C7H7BF3KO (Pca21); r²SCAN+rVV10; effective valence band density of states (300 K): 2.1e+21 per cm³; splitting of the top two valence bands: 0.00 eV
V₆Mo (C2/m); r²SCAN; modulus of rigidity: 45.4 GPa; elastic modulus: 124 GPa; Poisson's ratio (μ): 0.37; calculated density: 6.97 g/cm³; incompressibility K: 152 GPa; universal elastic anisotropy index: 1.5
YNiRhGa2 (P4/nmm); r²SCAN; bare intraband plasma frequency ħω_p: 4.41 eV; minimum unscreened plasma energy over polarizations: 3.51 eV; lowest bulk plasmon energy: 14.00 eV; −Re(ε)/Im(ε) at a wavelength of 633 nm: 0.38; opaque-surface solar absorptance α_sol: 38 %; daylight transmission at 10 nm thickness: 27 %
KNaCoO3 (C2/c); r²SCAN+U; density of states effective mass for electrons: 5.1 mₑ; Nc at 300 K: 2.9e+20 per cm³; separation between the lowest conduction band and the next one of the same spin: 0.75 eV; mh: 5.0 mₑ; DOS effective mass m*_DOS (holes): 9.9 mₑ; effective valence band density of states (300 K): 7.9e+20 per cm³
EuPtAl2Ge (I4mm); r²SCAN; nearest-neighbour bond length d(Pt–Al): 2.46 Å; nearest-neighbour bond length d(Pt–Ge): 2.53 Å; nearest-neighbour bond length d(Eu–Ge): 3.13 Å
V2CrPd (P4/mmm); r²SCAN; average net Bader charge per V atom: 0.73 e; average net Bader charge per Cr atom: -0.34 e; average net Bader charge per Pd atom: -1.12 e
LiCu₂BP₂O₈(OH)₂ (C2/c); r²SCAN; atomic volume: 9.7 Å^3/atom; vs experiment: volume 9.64 Å³/atom (296 K, diffraction)
SrIrGa₄ (Pmma); r²SCAN; bare plasma frequency ωpl: 3.80 eV; root mean square (RMS) electron velocity on the Fermi surface: 6.33 ×10⁵ m/s; resistivity–mean free path product (ρλ): 22.8 ×10⁻¹⁶ Ω m²; ħω_p,min: 3.14 eV; largest intraband plasma frequency: 4.48 eV; best-axis ρλ: 17.3 ×10⁻¹⁶ Ω m²